TiTaNbC3 (space group I4mm), (110) surface, 8.9 Å film
functional: DFT-LDA
work function: 3.92 eV

Sb2STe2, antimony-site zinc (5-fold site) in a sheet, 1 in 12
functional: PBE+D3(BJ)
calculated widest gap near the Fermi level: 0.946 eV
calculated gap between filled and empty levels: 0.000 eV

LaScIr4 (space group F-43m, No. 216)
functional: DFT (PBEsol)
lattice constant a: 7.503 Å

MoSSe (space group P-3m1, No. 164), two-dimensional structure, 3 layers
functional: r²SCAN+D3(BJ)
calculated band gap: 0.39 eV
measured: MoSSe (P3m1): optical gap 1.78 eV (film, 1 layer, 0 K, photoluminescence of the neutral exciton)

CrSeTe (space group P3m1), sheet, 1 layer
functional: DFT (PBEsol)
density of states within about 0.2 eV of the Fermi level: 0.547 states/eV per atom
spin polarisation near the Fermi level: 64.85 %
largest spin moment on one atom: 2.457 μB

MgSnZn2O4 (space group P1, No. 1)
functional: DFT (PBEsol)
calculated band gap: 1.14 eV

3R-tungsten disulfide (space group R3m, No. 160), two-dimensional structure, 1 layer
functional: PBE+D3(BJ)
calculated band gap: 1.93 eV
measured: WS2 (R3m): optical gap 2.02 eV (film, 1 layer, photoluminescence band centre)

GeSiP2 (space group Cm, No. 8), two-dimensional structure, 2 layers
functional: PBE+D3(BJ)
remark: doubtful
ionization potential: 4.94 eV

WPt2 (space group Immm, No. 71), neutral platinum antisite on the tungsten site, 27-atom cell
functional: DFT (PBEsol)
density of states within about 0.4 eV of the Fermi level: 0.602 states/eV per atom

SnS2 (space group Fd-3m), (001) surface, 10.4 Å film
functional: HSE06@PBE
calculated band gap: 1.78 eV
measured: bulk SnS2 (P-3m1): band gap 2.28 eV (single crystal, 300 K, indirect, XPS and IPES)

monoclinic InSe (space group C2/m)
functional: DFT-LDA
volume: 24.7 Å³/atom

ZrSnS4 (space group Imma, No. 74)
functional: HSE06@PBE
remark: doubtful: the step to a band edge, which was taken from another method's bands, may not hold here
calculated band gap: 1.15 eV